NbPt3S6Se2 in #10, at 2 GPa
functional: PBE+D3(BJ)
theoretical E_gap: 0.0 eV

Hf2Zr4Ni3Pt3Ge6 in #115
functional: r2SCAN+SOC
mh* (harmonic average over directions): 0.482 m0

Sc2BiFeO6 in R3, +3% biaxial strain in the (11-20) plane
functional: PET-OMat-S (machine-learned potential)
mean atomic volume: 13 Å³ per atom

NiSbTe4 in #10
functional: PBE+D3(BJ)
minimum first-shell distance around Ni: 2.629 Å
maximum first-shell Ni–neighbour separation r_max: 2.644 Å

Sr2Fe2O5 in #46, spins ferromagnetic
functional: DFT-PBEsol
mean atomic volume: 13 Å³ per atom
lab value: Sr2Fe2O5 (Ima2): volume = 13.57 Å³/atom (diffraction)

Ru5GeSi2 in #10, -1% biaxial strain in the (100) plane
functional: MACE-MPA-0 (machine-learned potential)
strain energy: 3.207 meV per atom
average in-plane stress (tensile positive): -3.863 GPa

Nb8CN7 in #164, +3% shear strain between [1-100] and [0001]
functional: PET-OMat-S (machine-learned potential)
strain energy: 4.722 meV per atom
τ: 4.692 GPa

TaMoIr2 in #123
functional: optB88-vdW
formation energy: -0.5 eV/atom

Hf5C2N3 in #166
functional: SevenNet-l3i5 (machine-learned potential)
mean atomic volume: 12 Å³ per atom

VMnAg5 in Cm, +2.25% shear strain between [010] and [001]
functional: DFT-PBEsol
remark: not the ground state
magnetic moment per atom: 0.9 Bohr magnetons per atom

W3Mo2N5 in P-6m2
functional: DFT-PBEsol
a-axis lattice constant: 2.844 Å
unit-cell parameter c: 14.33 Å
mass density: 13.46 g/cc
average distance from each atom to its closest neighbor: 2.165 Å
minimum first-shell distance around N: 2.149 Å
maximum first-shell N–neighbour separation r_max: 2.211 Å

thenardite (Na2SO4) in Fddd, +1.5% biaxial strain in the (001) plane
functional: DFT-PBEsol
strain energy: 1.374 meV per atom
average in-plane stress (tensile positive): 1.196 GPa